DFT results

crystal	space group	case	functional	remark	result	experimental value
MoRu$_{5}$	Cmmm	(001) biaxial strain, ε = +2%	PET-OMat-S (machine-learned potential)	-	volume per atom 14.4 Å³/atom	-
LaAgBiF	P4/nmm	-	r2SCAN	-	theoretical density 8.833 g cm⁻³; ⟨d$_{NN}$⟩ 2.788 angstrom; unit-cell parameter a 4.368 angstrom; ⟨d$_{NN}$⟩ (Bi site, 4-fold coordination) 2.936 angstrom	-
Mg$_{2}$Sc$_{2}$Au	I4/mmm	-	PET-OMat-S (machine-learned potential)	-	formation energy from the elements -0.33 eV/atom	-
Ga$_{3}$B$_{3}$As$_{4}$Bi$_{2}$	P3m1	+3% strain applied along the [11$\bar{2}$0] axis	PET-OMAD-S (machine-learned potential)	-	E$_{strained}$ − E$_{unstrained}$ 6.039 meV atom⁻¹; stress along the uniaxial loading direction (positive for tension) 3.128 GPa	-
Ti$_{2}$FeN	R$\bar{3}$m	-	PBEsol	-	isotropic aggregate V$_{P}$ 6.956 km/s; transverse elastic wave velocity in the polycrystal 3.575 km/s; elastic Debye temperature θ$_{D}$ 530.7 K	-
Ru$_{4}$CuAl$_{5}$	P4/mmm	-	MACE-MPA-0 (machine-learned potential)	-	G$_{Hill}$ 104.8 GPa; VRH-averaged elastic modulus E 260.9 GPa; single-crystal elastic constant C11 315.5 GPa; single-crystal elastic constant C12 99.77 GPa; single-crystal elastic constant C13 101.9 GPa; single-crystal elastic constant C33 298.5 GPa	-
γ′-tetracobalt nitride	-	(001) biaxial strain, ε = +1.5%	GAM	-	mean density of states in a window of roughly ±0.2 eV centred on E$_{F}$ 1.335 states/eV per atom; spin polarization ratio near the Fermi energy -87.98 %; largest local magnetic moment (spin contribution) 2.028 Bohr magnetons; E$_{strained}$ − E$_{unstrained}$ 5.279 meV atom⁻¹; mean in-plane stress σ$_{∥}$ (positive = tensile) 5.477 GPa	Co4N (Pm-3m): ordered moment 1.75 μB (film, for Co, 17 K, polarised neutron reflectivity at 0.5 T)
Zr$_{3}$Ga	Pm$\bar{3}$m	-	AM05+SOC	-	mean density of states in a window of roughly ±0.2 eV centred on E$_{F}$ 0.728 states/eV per atom	-
VTi$_{3}$S$_{4}$Te$_{4}$	P3m1	with the lattice vectors of VSn$_{3}$S$_{4}$Te$_{4}$	TPSS	-	net spin moment 0.10 μB/atom	-
Sn$_{2}$HfH$_{8}$	C2/m	-	rev-vdW-DF2	-	theoretical density 5.685 g cm⁻³; ⟨d$_{NN}$⟩ 2.001 angstrom; unit-cell parameter a 9.610 angstrom; lattice parameter b 7.211 angstrom; lattice constant c 3.574 angstrom; angle between the a and c axes of the conventional cell 90.11 °	-
Sn$_{3}$SiS$_{4}$Se$_{4}$	P2/m	(100) biaxial strain, ε = +1.5%	HSE06+D3	-	unit-cell parameter a 6.251 angstrom; lattice parameter b 3.703 angstrom; lattice constant c 12.75 angstrom; theoretical density 4.662 g cm⁻³; ⟨d$_{NN}$⟩ 2.521 angstrom; d$_{min}$(S–first shell) 2.315 angstrom	-
V$_{5}$Pb	Cmmm	-	r2SCAN	-	volume per atom 14.8 Å³/atom	-
Ca$_{3}$Ag$_{2}$In	P4/mmm	-	HISS	doubtful	mean density of states in a window of roughly ±0.2 eV centred on E$_{F}$ 0.554 states/eV per atom	-
W$_{2}$RuCo$_{3}$	R$\bar{3}$m	-	r2SCAN	-	volume per atom 12.9 Å³/atom	-
LaHfAgN	Cmcm	-	r2SCAN	-	formation energy from the elements -1.06 eV/atom	-
NaAg$_{3}$ZrSe$_{2}$S$_{2}$	Cmm2	-	r2SCAN0+SOC	-	calculated min. direct gap 3.568 eV; median optical transition energy 7.219 eV	-
Mn$_{3}$Fe$_{2}$Ni$_{2}$	R3m	-	r2SCAN+rVV10	-	mean density of states in a window of roughly ±0.2 eV centred on E$_{F}$ 1.485 states/eV per atom	-
CsPdC$_{2}$N$_{2}$Br	I4/mmm	under 2 GPa pressure	PET-OMAD-S (machine-learned potential)	-	volume per atom 21.9 Å³/atom	-
Cd$_{4}$La$_{3}$LuPd$_{8}$	R$\bar{3}$m	-	PET-OMat-S (machine-learned potential)	-	single-crystal elastic constant C44 24.55 GPa; Poisson's ratio ν$_{H}$ in the Hill approximation 0.338; isotropic aggregate V$_{P}$ 3.376 km/s; transverse elastic wave velocity in the polycrystal 1.670 km/s; elastic Debye temperature θ$_{D}$ 200.4 K	-
HfTi3Co2Au2	Cm	at 10 GPa	WC	-	mean density of states in a window of roughly ±0.4 eV centred on E$_{F}$ 0.844 states/eV per atom	-
Rb2NbO3F	I4mm	-	SevenNet-0 (machine-learned potential)	-	lowest zone-centre optic mode frequency (negative when imaginary) -113.5 cm^-1	-
ZrFeCoIn	F-43m	-	PBEsol	-	mean density of states in a window of roughly ±0.2 eV centred on E$_{F}$ 0.330 states/eV per atom; Fermi-surface average of v$_{F}$ 2.213 10⁵ m/s; G$_{Hill}$ 92.98 GPa; VRH-averaged elastic modulus E 237.2 GPa; single-crystal elastic constant C11 288.4 GPa; single-crystal elastic constant C12 120.1 GPa	-
ScSb$_{3}$S$_{2}$Se$_{2}$Te$_{2}$	Cm	-	HSE06+D3(BJ)	-	calculated band-gap energy 0.82 eV	-
stannite Cu$_{2}$HgSnSe$_{4}$	-	(001) biaxial strain, ε = -1.2%	CAM-B3LYP	-	calculated band-gap energy 2.66 eV	unstrained Cu2HgSnSe4 (tetragonal, I-42m): band gap 0.17 eV